First-principles data

According to r2SCAN meta-GGA, Ti2SiC (space group P63/mmc) has a shear modulus of 129 GPa and a Young's modulus of 311 GPa.
According to r²SCAN+U, sodium nickelate (NaNiO2) (space group Pna21, no. 33) has a shear modulus of 27 GPa and a Young's modulus of 73 GPa.
According to r2SCAN meta-GGA, C2 Re1 W1 (space group Imm2, no. 44) has a shear modulus of 298 GPa and a Young's modulus of 723 GPa.
According to r2SCAN meta-GGA, Cu1 Ni4 Pd3 (space group P4/mmm, no. 123) has a shear modulus of 70 GPa and a Young's modulus of 187 GPa.
According to r2SCAN meta-GGA, Mn2P (space group Fm-3m) has a shear modulus of 61 GPa and a Young's modulus of 142 GPa.
According to r2SCAN meta-GGA, Ga1 Mo1 Ti2 (space group Fm-3m, no. 225) has a shear modulus of 59 GPa and a Young's modulus of 157 GPa.
At the DFT (PBEsol) level, Al3 V1 Zr2 (space group P63/mmc, no. 194) shows a shear modulus of 84 GPa and a Young's modulus of 204 GPa.
According to r2SCAN meta-GGA, Cr3 Mn1 Sn1 V1 (space group P3m1, no. 156) has a shear modulus of 76 GPa and a Young's modulus of 181 GPa.
At the r²SCAN+U level, Cu2 O5 Y2 (space group Pmmn, no. 59) shows a shear modulus of 51 GPa and a Young's modulus of 134 GPa.
At the r²SCAN+rVV10 level, BiI2F (space group P-3m1) shows a shear modulus of 18 GPa and a Young's modulus of 47 GPa.
According to r2SCAN meta-GGA, Ge2 Lu1 Mn2 (space group I4/mmm, no. 139) has a shear modulus of 53 GPa and a Young's modulus of 130 GPa.
At the r2SCAN meta-GGA level, Ni1 Pd6 Se4 (space group P21, no. 4) shows a shear modulus of 31 GPa and a Young's modulus of 84 GPa.
At the r2SCAN meta-GGA level, Be1 P2 S6 (space group Fdd2, no. 43) shows a shear modulus of 22 GPa and a Young's modulus of 53 GPa.
At the DFT (PBEsol) level, Co1 Os1 Ti3 (space group I4mm, no. 107) shows a shear modulus of 91 GPa and a Young's modulus of 237 GPa.
According to r²SCAN+U, orthorhombic CaVO3 (space group Pnma, no. 62) has a shear modulus of 96 GPa and a Young's modulus of 246 GPa.
According to r²SCAN+U+rVV10, Fe8 H6 O15 (space group C2/m, no. 12) has a shear modulus of 56 GPa and a Young's modulus of 142 GPa.
According to r2SCAN meta-GGA, beryllium aluminum oxide (BeAl2O4) (space group Pnma, no. 62) has a shear modulus of 165 GPa and a Young's modulus of 402 GPa. Experiment gives it a shear modulus of 160 GPa (single crystal, aggregate average of measured single-crystal elastic constants) and a Young's modulus of 446 GPa.
According to r²SCAN+U, Fe1 Ge1 Mg1 O6 V1 (space group P1, no. 1) has a shear modulus of 83 GPa and a Young's modulus of 216 GPa.
According to r2SCAN meta-GGA, Fe6 Ta1 Zr2 (space group R-3m, no. 166) has a shear modulus of 89 GPa and a Young's modulus of 223 GPa.
According to r2SCAN meta-GGA, N1 V3 Zn2 (space group P4132, no. 213) has a shear modulus of 136 GPa and a Young's modulus of 335 GPa.
According to r2SCAN meta-GGA, Mn3 Nb1 Si1 Zr1 (space group P-3m1, no. 164) has a shear modulus of 108 GPa and a Young's modulus of 249 GPa.
At the r2SCAN meta-GGA level, LaLuMgIn (space group F-43m) shows a shear modulus of 27 GPa and a Young's modulus of 69 GPa.
According to r²SCAN+rVV10, cubic double perovskite Sr2AlSbO6 has a shear modulus of 122 GPa and a Young's modulus of 299 GPa.
According to r2SCAN meta-GGA, V2Mn3 (space group C2/m) has a shear modulus of 68 GPa and a Young's modulus of 164 GPa.